Calculated properties

compound  symmetry  case  theory  remark  average volume per atom [Å^3/atom]  experimental value
C<sub>4</sub>H<sub>9</sub>PO<sub>4</sub>S  #7  +1% uniaxial strain along [001]  r2SCAN+D3(BJ)  -  10.7  -
Ag7Zr6F31  R-3  +1% uniaxial strain along [11-20]  HSE06 hybrid DFT  -  12.8  unstrained Ag7Zr6F31 (R-3): volume = 12.61 Å³/atom (diffraction)
KScIn<sub>2</sub>Br<sub>6</sub>  #146  R3 order with 60% unlike pairs  r2SCAN meta-GGA  -  36.2  -
In<sub>5</sub>AlP<sub>6</sub>  #6  +2.25% biaxial strain in the (010) plane  DFT (PBEsol)  -  25.2  -
molybdenum mononitride  #62  -  SevenNet-0 (machine-learned potential)  -  10.3  MoN (P63mc): volume = 10.01 Å³/atom (diffraction)
MnFe<sub>2</sub>Ni  #123  -0.8% biaxial strain in the (001) plane  MEAM (force field)  -  11.7  -
PbCd<sub>2</sub>S<sub>3</sub>  #156  -  DFT (PBEsol)  -  27.7  -
Rb<sub>2</sub>WClI<sub>2</sub>Br<sub>3</sub>  #42  +0.5% uniaxial strain along [100]  PET-OMAD-S (machine-learned potential)  -  33.0  -
Ti<sub>2</sub>Ru<sub>5</sub>  #166  -  DFT (PBEsol)  doubtful: it relaxed to a cell whose proportions differ from the given one's by over 8%  14.0  -
La2Pd4Pt2Si  C2/m  -  DFT (PBEsol)  -  18.2  -
W<sub>2</sub>IrCo<sub>2</sub>Si<sub>4</sub>  #156  -  HSE06 hybrid DFT  -  14.4  -
copper aluminium disulphide  #160  -  PET-MAD-S 1.6 (machine-learned potential)  -  16.5  CuAlS2 (I-42d): volume = 18.38 Å³/atom (diffraction)
wolframite indium orthotantalate  -  +2% biaxial strain in the (010) plane  r2SCAN meta-GGA  -  12.4  unstrained InTaO4 (P2/c): volume = 11.98 Å³/atom (diffraction)
HfPd<sub>2</sub>In  #123  +0.8% biaxial strain in the (001) plane  DFT-LDA  -  17.4  -
MgSbSe<sub>3</sub>  #148  -  r2SCAN+D3(BJ)  -  26.4  -
URhSb  #216  -  HSE06 hybrid DFT  -  23.3  -
MnRh<sub>2</sub>Ge<sub>4</sub>  #123  -  SevenNet-l3i5 (machine-learned potential)  -  15.8  -
ZnIn4P4Te  R3m  -  DFT (PBEsol)  -  25.9  -
CS2  P63/mmc  at 1.5 GPa  HSE06+D3(BJ)  -  12.5  -
MgScAl<sub>6</sub>  #123  -  PET-OMat-S (machine-learned potential)  -  17.5  -
EuCuAs  I41md  -  DFT (PBEsol)  -  20.1  -
BaFe<sub>2</sub>Si  #194  -  MACE-MPA-0 (machine-learned potential)  -  21.5  -
indium monobismuthide  #129  -2% uniaxial strain along [110]  MACE-MPA-0 (machine-learned potential)  doubtful: it relaxed to a cell whose proportions differ from the given one's by over 8%  31.7  unstrained InBi (P4/nmm): volume = 29.88 Å³/atom (diffraction)
HfPtGe  #62  -  r2SCAN meta-GGA  -  16.7  -
Ag<sub>3</sub>CuBr<sub>8</sub>  #166  -  vdW-DF2  -  28.3  -
AgCu2Br4  P-42m  at 1 GPa  MACE-MPA-0 (machine-learned potential)  -  27.4  -
Rh<sub>6</sub>MnCuGa<sub>8</sub>  #139  -  MACE-MPA-0 (machine-learned potential)  -  14.0  -
Fe8Co4PbGe3  P-43m  -  HISS  doubtful  13.7  -
Cu2CdSiS2Se2  Fmm2  -  r2SCAN meta-GGA  -  20.7  -
Lu<sub>3</sub>ScGe<sub>4</sub>  #8  -  r2SCAN+rVV10  -  20.3  -
Sc<sub>4</sub>AgNi<sub>2</sub>Hg  #166  -  DFT (PBEsol)  -  17.7  -
ruthenium tetraoxide  #15  -1% biaxial strain in the (001) plane  BEEF-vdW  -  17.8  -